When D022 TaPt3 is calculated with HISS, the density of electronic states g(E) within roughly 0.2 eV on either side of the Fermi level is 0.251 states/eV per atom and the average electron speed at the Fermi level is 7.782 10⁵ m/s. When Be2Si in Fm-3m is calculated with DFT (LDA), the density of electronic states g(E) within roughly 0.2 eV on either side of the Fermi level is 0.145 states/eV per atom. When the barium vanadium nickel phosphide BaVNiP2 in I-4m2 is calculated with PBEsol+SOC, the density of electronic states g(E) within roughly 0.2 eV on either side of the Fermi level is 0.450 states/eV per atom, the maximum local spin moment is 0.930 μ_B and the highest atom-resolved orbital moment mL in absolute value is 0.005 μ_B. When NbWV4 intermetallic in F-43m is calculated with AM05, the density of electronic states g(E) within roughly 0.2 eV on either side of the Fermi level is 0.537 states/eV per atom. When Hf3BN2 in Immm is calculated with optB88-vdW, the density of electronic states g(E) within roughly 0.2 eV on either side of the Fermi level is 0.215 states/eV per atom. We ran mBEEF on Mn2CSb in P63/mmc and found that its density of electronic states g(E) within roughly 0.2 eV on either side of the Fermi level is 0.427 states/eV per atom, its electron spin polarization in an energy window around EF is -22.00 % and its maximum local spin moment is 2.756 μ_B. When AgSn2 intermetallic in Pnnm is calculated with r2SCAN-L, the density of electronic states g(E) within roughly 0.2 eV on either side of the Fermi level is 0.394 states/eV per atom. We ran DFT (LDA) on orthorhombic platinum silicide in Pnma (biaxially strained by +1.5% in the (100) plane) and found that its density of electronic states g(E) within roughly 0.2 eV on either side of the Fermi level is 0.238 states/eV per atom, its elastic strain energy is 6.435 meV/atom and its mean in-plane stress σ∥ (positive = tensile) is 4.390 GPa. We ran SCAN on the scandium sulfide Sc2S in P-3m1 (+3.6% axial strain along [1-100] at fixed cross-section) and found that its density of electronic states g(E) within roughly 0.2 eV on either side of the Fermi level is 1.046 states/eV per atom and its average electron speed at the Fermi level is 2.406 10⁵ m/s. When VSe in P63/mmc (-2.4% biaxial strain in the (0001) plane, other dimensions held) is calculated with LDA+SOC (remark: not the ground state), the density of electronic states g(E) within roughly 0.2 eV on either side of the Fermi level is 1.336 states/eV per atom, the maximum local spin moment is 1.913 μ_B and the highest atom-resolved orbital moment mL in absolute value is 0.041 μ_B. When V2Pd intermetallic in P4/nmm is calculated with WC, the density of electronic states g(E) within roughly 0.2 eV on either side of the Fermi level is 0.921 states/eV per atom. We ran DFT (PBEsol) on PdNi2Sn4 intermetallic in R-3m (at a pressure of 16 GPa) and found that its density of electronic states g(E) within roughly 0.2 eV on either side of the Fermi level is 0.297 states/eV per atom. When LaYHgZn intermetallic in F-43m is calculated with AM05, the density of electronic states g(E) within roughly 0.2 eV on either side of the Fermi level is 1.237 states/eV per atom and the average electron speed at the Fermi level is 2.447 10⁵ m/s. We ran DFT (PBEsol) on CaYZn4 intermetallic in Immm and found that its density of electronic states g(E) within roughly 0.2 eV on either side of the Fermi level is 0.581 states/eV per atom, its arithmetic mean of the Voigt and Reuss shear moduli is 35.83 GPa, its Young's modulus E in the Hill approximation is 90.05 GPa, its Poisson's ratio (Voigt–Reuss–Hill average) is 0.257, its vL (polycrystal) is 4.491 km s⁻¹ and its transverse wave speed cT in a polycrystalline solid is 2.570 km s⁻¹. When HfRu3N4 in Pm-3m is calculated with DFT (r2SCAN), the density of electronic states g(E) within roughly 0.2 eV on either side of the Fermi level is 0.615 states/eV per atom, the electron spin polarization in an energy window around EF is -62.24 % and the maximum local spin moment is 0.791 μ_B. We ran MS1 on Ti2MoNi intermetallic in P4/mmm and found that its density of electronic states g(E) within roughly 0.2 eV on either side of the Fermi level is 0.900 states/eV per atom and its average electron speed at the Fermi level is 3.160 10⁵ m/s. We ran hybrid DFT (HSE06) on CoAl3 in Cmcm and found that its density of electronic states g(E) within roughly 0.2 eV on either side of the Fermi level is 0.317 states/eV per atom. When BaRh2Sn intermetallic in R-3m (+0.75% strain applied along the [0001] axis) is calculated with DFT (LDA), the density of electronic states g(E) within roughly 0.2 eV on either side of the Fermi level is 0.728 states/eV per atom and the average electron speed at the Fermi level is 4.191 10⁵ m/s. When CuFe intermetallic in Cmmm is calculated with DFT (PBEsol), the density of electronic states g(E) within roughly 0.2 eV on either side of the Fermi level is 0.815 states/eV per atom, the electron spin polarization in an energy window around EF is -56.39 % and the maximum local spin moment is 2.457 μ_B. When Fe0.5Cu0.5 (alloy, Fm-3m) is measured, the ordered moment is 2.35 μB (for Fe, low-temperature saturation magnetization). When ordered W0.5Mo0.5Rh in Pmm2 is calculated with rSCAN, the density of electronic states g(E) within roughly 0.2 eV on either side of the Fermi level is 0.740 states/eV per atom. When In3BP3As in R3m is calculated with DFT (r2SCAN), the density of electronic states g(E) within roughly 0.2 eV on either side of the Fermi level is 0.041 states/eV per atom. We ran HSEsol on ordered Ta0.75Nb0.25 in Fm-3m and found that its density of electronic states g(E) within roughly 0.2 eV on either side of the Fermi level is 1.148 states/eV per atom and its average electron speed at the Fermi level is 6.601 10⁵ m/s. When Y2HfNiCu2Al3 in Amm2 is calculated with vdW-DF3-opt2, the density of electronic states g(E) within roughly 0.2 eV on either side of the Fermi level is 0.755 states/eV per atom. When the calcium lanthanum phosphide Ca2LaP2 in R-3m is calculated with HSE06+D3(BJ), the density of electronic states g(E) within roughly 0.2 eV on either side of the Fermi level is 0.224 states/eV per atom. When SrIn5 intermetallic in P6/mmm is calculated with hybrid DFT (HSE06), the density of electronic states g(E) within roughly 0.2 eV on either side of the Fermi level is 0.481 states/eV per atom. We ran DFT (r2SCAN) on AuZnIn2 in P63/mmc and found that its density of electronic states g(E) within roughly 0.2 eV on either side of the Fermi level is 0.329 states/eV per atom. We ran BEEF-vdW on the hafnium niobium carbide HfNb2C3 in P-3m1 and found that its density of electronic states g(E) within roughly 0.2 eV on either side of the Fermi level is 0.305 states/eV per atom. We ran PBEsol+D3(BJ) on Sb3GaS4Te2 in Cm and found that its density of electronic states g(E) within roughly 0.2 eV on either side of the Fermi level is 0.281 states/eV per atom. When Sr2Mg2HfScPt4 in C222 is calculated with DFT (LDA), the density of electronic states g(E) within roughly 0.2 eV on either side of the Fermi level is 0.454 states/eV per atom. When molybdenum mononitride in P63/mmc (at a pressure of 6 GPa) is calculated with hybrid DFT (HSE06), the density of electronic states g(E) within roughly 0.2 eV on either side of the Fermi level is 0.270 states/eV per atom. We ran r2SCAN+SOC on L12 Pt3Ni in Pm-3m (remark: doubtful: the run may have ended in a false, metastable or unconverged electronic or spin state) and found that its density of electronic states g(E) within roughly 0.2 eV on either side of the Fermi level is 1.339 states/eV per atom, its maximum local spin moment is 0.971 μ_B and its highest atom-resolved orbital moment mL in absolute value is 0.070 μ_B. We ran DFT (PBEsol) on the aluminum tantalum germanide AlTaGe in P4/nmm and found that its density of electronic states g(E) within roughly 0.2 eV on either side of the Fermi level is 0.417 states/eV per atom, its elastic stiffness c11 is 140.9 GPa, its elastic stiffness c12 is 154.0 GPa, its elastic stiffness c13 is 78.78 GPa, its elastic stiffness c33 is 303.0 GPa and its elastic stiffness c44 is 48.07 GPa.